First-principles data

trigonal ScIn3Al2N6 (space group P3m1, no. 156), +3% uniaxial strain along [0001]; PBEsol; cell volume per atom 13.8 Å³/atom
orthorhombic LaAg2 (space group Imma, no. 74), +3% biaxial strain in the (010) plane; MACE-MPA-0 (machine-learned potential); cell volume per atom 25.5 Å³/atom
β-Mn2V2O7 (space group C2/m, no. 12), +3% biaxial strain in the (100) plane, other dimensions held; PBE (remark: doubtful); hole effective mass m_h* harmonically averaged over directions 0.720 m0
TaNb3P4 (space group C2), +3% biaxial strain in the (001) plane; PBEsol (remark: without LO-TO splitting); highest phonon wavenumber at q = 0 (without LO–TO splitting) 395 1/cm
Ni (space group Fm-3m); PBEsol; cell volume per atom 10.4 Å³/atom; vs lab value: volume 10.94 Å³/atom (diffraction)
rhombohedral ordered In0.75Sc0.25N (space group R3m, no. 160); HSE06; theoretical lowest direct bandgap 1.353 eV
monoclinic ordered GeS0.25Te0.25Se0.5 (space group Pm, no. 6); PBE; electron band mass 0.23 m0
monoclinic Ti2Sn3S10 (space group C2/m, no. 12), +2.25% uniaxial strain along [010], other dimensions held; rev-vdW-DF2; theoretical lowest direct bandgap 0.680 eV